Calculated properties

According to DFT-r2SCAN, Li5CuO3 in C2/m has a net magnetization of 0.00 μB/atom.
At the r²SCAN+rVV10 level, Pb3C12ClF5 in P1, no. 1 shows a net magnetization of 0.00 μB/atom.
According to DFT-r2SCAN, Al4YbLa in F-43m, no. 216 has a net magnetization of 0.00 μB/atom.
At the DFT-r2SCAN level, GaAuSc in Pnma, no. 62 shows a net magnetization of 0.00 μB/atom.
According to DFT-r2SCAN, CoZnLa2O6 in R-3, no. 148 has a net magnetization of 0.00 μB/atom.
At the r²SCAN+rVV10 level, AcAlF6 in P42/mcm shows a net magnetization of 0.00 μB/atom.
At the DFT-r2SCAN level, Ba2GeP4 in I-42d shows a net magnetization of 0.00 μB/atom.
According to DFT-r2SCAN, InAu2Ac2 in P4/mbm, no. 127 has a net magnetization of 0.00 μB/atom.
According to DFT-PBE, NaCuS in P4/nmm has a net magnetization of 0.00 μB/atom.
At the r²SCAN+rVV10 level, Cu2IO6 in C2/m, no. 12 (remark: the magnetic order is undecided) shows a net magnetization of 0.33 μB/atom.
At the PBE+U level, CoLiPO4 in Pc, no. 7 shows a net magnetization of 0.00 μB/atom. Measurements on CoLiPO4 (olivine, orthorhombic, Pnma) find a saturation moment per atom of 0.5143 μB (along b, pulsed-field magnetization).
At the r²SCAN+rVV10 level, VCsO3 in Pbcm, no. 57 shows a net magnetization of 0.00 μB/atom.
At the DFT-r2SCAN level, FeAuC3N3 in P21/m, no. 11 shows a net magnetization of 0.00 μB/atom.
According to DFT-r2SCAN, KRbO2 in Pmmn, no. 59 has a net magnetization of 0.00 μB/atom.
According to DFT-r2SCAN, Er2K3Sb3 in Cmcm, no. 63 (remark: 4f moments left out) has a net magnetization of 0.00 μB/atom.
According to DFT-r2SCAN, Co13Ge3 in Pm-3m, no. 221 has a net magnetization of 1.36 μB/atom.
At the DFT-r2SCAN level, NiMnY in Pnma, no. 62 shows a net magnetization of 1.29 μB/atom.
According to DFT-r2SCAN, AgI in Pmmn, no. 59 has a net magnetization of 0.00 μB/atom.
At the r²SCAN+rVV10 level, Tl5ScO4 in C2/c shows a net magnetization of 0.00 μB/atom.
According to r²SCANh, AgLaO2 in Pnma, no. 62 has a net magnetization of 0.00 μB/atom.
At the DFT-r2SCAN level, Na4SeS in P4/mmm, no. 123 shows a net magnetization of 0.00 μB/atom.
At the DFT-r2SCAN level, Mn4NiBi4 in P63/mmc shows a net magnetization of 1.78 μB/atom.
At the r²SCAN+U level, MgV2O10P2 in C2/m, no. 12 shows a net magnetization of 0.00 μB/atom.
According to DFT-r2SCAN, NiP2 in P21/c, no. 14 has a net magnetization of 0.00 μB/atom.